Within DFT-PBE, Ge2Sc2S2Te3 (Cm) is found to have a mean atomic volume of 27 Å^3/atom.
Within Stillinger-Weber (force field), Hg4ZnS2Te3 (R3m) is found to have a mean atomic volume of 29 Å^3/atom.
Within PET-OMat-S+D3(BJ) (machine-learned potential), Al2LuLaO6 (P-3m1) (under an applied pressure of 12 GPa) is found to have a mean atomic volume of 12 Å^3/atom.
Within CHGNet 0.3.0 (machine-learned potential), LaYLu2O6 (Pm) is found to have a mean atomic volume of 14 Å^3/atom.
Within PET-OMat-S (machine-learned potential), NbTaTiC3 (P-3m1) (ordering with P-3m1 symmetry, 33% of pairs unlike) is found to have a mean atomic volume of 11 Å^3/atom.
Within PET-OMat-S+D3(BJ) (machine-learned potential), AuAgS (Cmcm) is found to have a mean atomic volume of 20 Å^3/atom.
Within PBE+D3(BJ), Zn2Cd3Sn3O8 (P4mm) (at 1 GPa) is found to have a mean atomic volume of 15 Å^3/atom.
NiPdGe2 (Pmn21) (uniaxial strain ε = +1% along [010]) was studied in PET-OMAD-S (machine-learned potential), where its mean atomic volume equals 15 Å^3/atom.
PtRu2 (P-3m1) was studied in DFT-PBEsol, where its mean atomic volume equals 14 Å^3/atom.
Measurements on BaTiO3 (R3m) find a volume of 12.84 Å³/atom (diffraction). Within DFT-PBE, rhombohedral BaTiO3 (R3m) is found to have a mean atomic volume of 13 Å^3/atom.
Within DFT-PBEsol, ordered CdSe0.2Te0.8 (R3m) is found to have a mean atomic volume of 33 Å^3/atom.
Experiment gives unstrained MgO (Fm-3m) a volume of 9.34 Å³/atom (296 K, diffraction). Within CHGNet 0.3.0 (machine-learned potential), MgO (under biaxial strain of +3% in the (001) plane) is found to have a mean atomic volume of 10 Å^3/atom.
Within DFT-PBEsol, Hg3SeTe2 (I-4m2) (remark: doubtful) is found to have a mean atomic volume of 33 Å^3/atom.
Within MACE-MPA-0 (machine-learned potential), Hf5CN4 (R-3m) is found to have a mean atomic volume of 12 Å^3/atom.
PdPtSi2 (Pmn21) (under biaxial strain of -1% in the (001) plane) was studied in SevenNet-0 (machine-learned potential), where its mean atomic volume equals 15 Å^3/atom.
Within DFT-PBEsol, W2CsO6 (Fd-3m) (under biaxial strain of -3% in the (001) plane) is found to have a mean atomic volume of 15 Å^3/atom.